First-principles data

When arsenic(III) sulfide (space group Pmn21, no. 31) is calculated with r2SCAN+rVV10, without spin-orbit coupling, averaged at 300 K, over all directions, the mean hole effective mass mh* is 1.45 mₑ.
When CsLi2AlAs2 (space group Ibam) is calculated with r2SCAN+rVV10, the compression modulus is 29 GPa.
We ran HSE06 on Sb2AsS2 (space group C2/m) and found that its theoretical smallest direct band-gap energy Eg,dir is 0.88 eV.
We ran r2SCAN on Tm4RhIn intermetallic (space group F-43m, no. 216) and found that its average volume per atom is 25.0 Å³ per atom.
We ran r2SCAN on Mg2Pd2In intermetallic (space group P4/mbm, no. 127) and found that its net magnetization is 0.00 μB/atom.
We ran r2SCAN+rVV10 on the (001) surface of Pt2SbAs3 (space group P21) and found that its VBM depth below vacuum is 5.29 eV.
When aluminum iridium oxide (AlIr2O6) (space group C2/m, no. 12) is calculated with r2SCAN, the average volume per atom is 10.1 Å³ per atom.
When chalcopyrite As2BeSi is calculated with r2SCAN, the average volume per atom is 19.0 Å³ per atom.
When Al3FO4 (space group Cmcm, no. 63) is calculated with PBE0, the theoretical bandgap energy is 7.60 eV.
When C14 Be2Fe is calculated with r2SCAN, the average volume per atom is 8.6 Å³ per atom. When it is measured, the volume is 8.84 Å³/atom (diffraction).
When Li2SrGeS4 (space group I-42m) is calculated with HSE06, the theoretical bandgap energy is 3.24 eV. Experiment gives Li2SrGeS4 (I-42m) a band gap of 3.75 eV (tetragonal).
We ran a calculation of Ce³⁺'s light (r2SCAN+U ΔSCF and a learned potential's force constants) on monocalcium aluminate (space group P21/m, no. 11) and found that its Ce³⁺ emission bandwidth at 300 K (each of the two bands) is 270 meV.
When the (01-12) surface of Ba24Rh(BO3)8P7 (space group P-3m1) is calculated with r2SCAN, the surface formation energy is 0.70 J m-2.
We ran r2SCANh on O28PTa7Zn8 (space group Pm, no. 6) and found that its net magnetization is 0.00 μB/atom.
We ran r2SCAN on lanthanum nickel oxide (LaNiO3) (space group P21/c, no. 14) (remark: the magnetic order is undecided) and found that its maximum local magnetic moment is 0.83 μB, its saturation magnetization is 0.00 T and its energetic preference for ferromagnetism over the lowest-lying alternative ordering is -1 meV per magnetic atom.
When molybdenum rhodium silicide (MoRhSi2) (space group P21, no. 4) is calculated with r2SCAN, the net magnetization is 0.00 μB/atom.
When Ba4SrO(O2)4 (space group I4/mmm) is calculated with r2SCAN, the net magnetization is 0.00 μB/atom.
When a (010)-oriented surface of LaGa6 intermetallic (space group C2/m, no. 12) is calculated with r2SCAN, the surface formation energy is 0.83 J m-2.
When Mg2Hf2C (space group P-3m1) (face: (0 0 1)) is calculated with r2SCAN, the contribution of {0001} to the surface area of the equilibrium crystal shape (ECS) is 36 %.
We ran r2SCAN+rVV10 on O12Sb4Si3 (space group I-43d, no. 220) and found that its average volume per atom is 14.0 Å³ per atom.
When a (01-18)-oriented surface of lanthanum cobalt aluminum oxide (La2CoAlO6) (space group R-3, no. 148) (no spin) is calculated with r2SCAN, the surface formation energy is 1.76 J m-2.
When the point defect Va_In⁰ in Zr5Pt2In4 intermetallic (space group Pbam, no. 55) is calculated with r2SCAN, the change in total supercell magnetisation on introducing a vacancy is 0.00 μB.
When TiO(SO4)·H2O (space group P212121, no. 19) is calculated with r2SCAN, the net magnetization is 0.00 μB/atom.
When NiAuZn intermetallic (space group P4/nmm, no. 129) is calculated with r2SCAN+rVV10, the net magnetization is 0.00 μB/atom.